crystal	space group	system	method	remark	result	measured
ecandrewsite (ZnTiO₃)	-	-	r2SCAN meta-GGA	-	self-trapped electron level depth 1.31 eV; self-trapping energy E_ST for electrons 0.50 eV; depth of the self-trapped electron level on Ti 1.31 eV	-
Y₈WNi₈Bi₇	No. 216	-	r2SCAN meta-GGA	-	formation energy -0.57 eV/atom	-
ordered Cd₀.₇₅Zn₀.₂₅S	No. 215	-	r2SCAN meta-GGA	-	r2SCAN high-frequency relative permittivity 5.51	-
TaW	No. 65	-	r2SCAN meta-GGA	-	average formation energy E_f for a vacancy set 3.94 eV	-
Cu₁₂OsO₄(PO₄)₃	No. 8	-	r²SCANh	-	net magnetic moment μ 0.00 μ_B/atom	-
PdPt₄ (110) surface	No. 71	-	r2SCAN meta-GGA	-	specific surface energy 1.66 J/m²	-
MnP-type CoAs	-	-	r2SCAN meta-GGA	-	formation energy -0.19 eV/atom	formation enthalpy = -56.9 kJ/mol, or -0.295 eV/atom
Na₂ZnI₄	No. 62	neutral missing zinc atom (v_Zn), Zn-rich chemical potentials	r²SCAN+rVV10	-	defect formation energy 3.24 eV	-
SrTcP	No. 129	-	r²SCAN+rVV10	-	incompressibility 39 GPa	-
matlockite-type BaIF	No. 129	-	HSE06 hybrid DFT	-	calculated minimum direct band gap 4.98 eV; calculated energy gap including spin-orbit interaction 4.61 eV	-
V₅CAs₃	No. 193	NM calculation	r2SCAN meta-GGA	-	cell volume per atom 12.7 Å³/atom	-
stannite-type Cu₂MgSnSe₄	-	-	r²SCAN+rVV10	-	calculated density 5.13 g/cc; formation energy with respect to competing phases 29 meV atom⁻¹; E_coh 3.65 eV/atom	density = 5.188 g/cm³ (tetragonal, directly measured density)
CuMnGaS₃	No. 20	-	r²SCAN+rVV10	-	cell volume per atom 19.2 Å³/atom	-
V₈C₇	No. 212	helium in an interstitial position (Heᵢ)	r2SCAN meta-GGA	-	binding energy (BE) of one additional He atom -2.87 eV; effective volume of one added helium atom 6.1 Å^3; difference in total cell magnetic moment (with minus without one interstitial He atom) 0.00 Bohr magnetons	-
AgSb₂F₁₂	No. 2	-	r²SCAN+rVV10	-	cell volume per atom 13.7 Å³/atom	volume = 14.65 Å³/atom (diffraction)
Nb₁₁Ga₄ (101̄) surface	No. 10	-	r2SCAN meta-GGA	on the Nb3Ga side of (10−1), next to Nb	ΔE‡_diss(H₂*, r²SCAN) 0.00 eV; r2SCAN energy of H₂ fragments coadsorbed on neighboring sites -1.64 eV	-
MgCoO₂	No. 123	-	r²SCAN+U+rVV10	-	calculated VBM–CBM gap 2.99 eV	-
Ag₂BeSiSe₄ (010) surface	No. 7	-	r2SCAN meta-GGA	-	IP 5.99 eV	-
LiAg₃Au₃ (0001) surface	No. 176	-	the study of adsorption in HSE06+D4 (starting from r²SCAN's structures)	-	ΔE_ads(COOH) at the HSE06-D4 level -0.78 eV; E_ads(COOH) − E_ads(HCOO) (HSE06+D4) 0.68 eV; ΔE_ads(HCOO) at the HSE06-D4 level -1.46 eV	-
CuIn₃Sb₂Te₂	No. 115	-	DFT (PBEsol)	-	formation energy -0.14 eV/atom	-
Sr24Hf5WO36	P-3	-	r²SCAN0	-	cell volume per atom 15.4 Å³/atom	-
Zr₃N (101̄3) surface	No. 194	-	r2SCAN meta-GGA	-	work function 3.88 eV	-
LaCu₃Si₂	No. 191	-	r2SCAN meta-GGA	-	incompressibility 113 GPa	-
LaIrSi	No. 198	-	r2SCAN meta-GGA	-	incompressibility 118 GPa	-
Sc₁₂Ni₅Al (100) surface	No. 71	-	r2SCAN meta-GGA	-	r2SCAN energy change on adsorption of CH₄ without dissociation -0.13 eV	-
In7V8WO28	C2	-	r2SCAN meta-GGA	-	incompressibility 148 GPa	-
La₃NdGa₄O₁₂	No. 6	-	HSE06 hybrid DFT	-	calculated density 7.30 g/cc; formation energy with respect to competing phases 22 meV atom⁻¹	-
Al₅Ge (100) surface	No. 65	-	r2SCAN meta-GGA	-	work function 4.30 eV	-
BaCaBi₃	No. 52	-	r²SCAN+rVV10	-	lowest energy change on exchanging the positions of two dissimilar atoms 0.39 eV	-
beta-LuBO₃	-	carriers: holes	HSE06 hybrid DFT	-	smallest principal hole effective mass (HSE06) 1.41 m_0; HSE06 hole effective mass along the heaviest direction 2.58 m_0; assured hole density-of-states effective mass (HSE06) 3.93 m_0; HSE06 hole complexity factor 3.6; assured p-type complexity factor at the HSE06 level 3.6; minimum vertical separation between the two highest valence bands near the VBM (HSE06) 0.29 eV	-
SmTmO₃	No. 62	-	HSE06 hybrid DFT	4f levels left out	calculated VBM–CBM gap 6.40 eV	-
W₂Mo₃Si₃	No. 72	-	r2SCAN meta-GGA	-	elongation of the equilibrium morphology 1.05; equilibrium crystal shape (ECS) flatness 1.04; proportion of the equilibrium particle surface occupied by the dominant facet type 15 %; weighted surface energy of the Wulff shape 2.50 J/m²; formation energy at a particle size of 5 nm -0.031 eV/atom; sphericity Ψ of the equilibrium particle shape 0.97	-